Calculations on stannite Cu₂HgSnSe₄ [I-42m] (+1.5% uniaxial strain along [001]) with r²SCAN0 yield a calculated lowest direct band-gap energy E_dir of 1.136 eV. In experiments on unstrained Cu2HgSnSe4 (tetragonal, I-42m), the band gap is 0.17 eV.
With GW (G0W0 from PBE), we obtain for Sc₂O₃ [P-3m1] a calculated lowest direct band-gap energy E_dir of 5.674 eV. When Sc2O3 (Ia-3) is measured, the band gap is 6.3 eV.
With B3LYP, we obtain for ordered PbS₀.₈Se₀.₂ [I-4m2] a calculated lowest direct band-gap energy E_dir of 1.570 eV.
Calculations on ordered AlP₀.₇₅As₀.₂₅ [I-42m] (+1% biaxial strain in the (001) plane) with GGA-PBEsol yield a calculated lowest direct band-gap energy E_dir of 1.293 eV.
With r²SCANh, we obtain for La2AlLuO6 [Pm] a calculated lowest direct band-gap energy E_dir of 4.766 eV.
Calculations on ordered In₀.₅Ga₀.₅P [P3m1] with r2SCAN meta-GGA yield a calculated lowest direct band-gap energy E_dir of 1.023 eV. When In0.5Ga0.5P (alloy, F-43m) is measured, the band gap is 1.98 eV.
With HSE03, we obtain for LiCuB₂C₂ [P-3m1] a calculated lowest direct band-gap energy E_dir of 1.769 eV.
With HSE06@PBE, we obtain for PbZnSnSe4 [I-4] a calculated lowest direct band-gap energy E_dir of 1.827 eV.
Calculations on Hf₂ZrSiO₈ [C222] (on the lattice of Hf2ZrTiO8) with HSE03 yield a calculated lowest direct band-gap energy E_dir of 5.263 eV.
With HSE06 hybrid DFT, we obtain for Al4PAs2Sb [Cm] (on the lattice of Ga4PAs2Sb) a calculated lowest direct band-gap energy E_dir of 1.698 eV.
Calculations on zinc-blende PbSe with HSEsol yield a calculated lowest direct band-gap energy E_dir of 1.566 eV. In the lab, PbSe (rocksalt, Fm-3m) shows a smallest direct gap of 0.29 eV (300 K, direct).
Calculations on sphalerite (ZnS) (+1% biaxial strain in the (001) plane, other dimensions held) with HSE06@PBE yield a calculated lowest direct band-gap energy E_dir of 3.284 eV. Experimentally, unstrained ZnS (β, zincblende, F-43m) has a band gap of 3.84 eV.
With HSE06@PBE, we obtain for MoSeTe [P-6m2] (+4.5% shear strain between [11-20] and [0001]) a calculated lowest direct band-gap energy E_dir of 0.797 eV.
With GGA-PBE, we obtain for ordered Mg₀.₅Cd₀.₅S₀.₅Se₀.₅ [P3m1] a calculated lowest direct band-gap energy E_dir of 1.755 eV.
Calculations on Tl4Ga4S3Se5 [P3m1] with r²SCAN+D3(BJ) yield a calculated lowest direct band-gap energy E_dir of 0.366 eV.
With PBE0, we obtain for Ba₂SnTiO₆ [Fm-3m] (+2% biaxial strain in the (001) plane) a calculated lowest direct band-gap energy E_dir of 4.707 eV.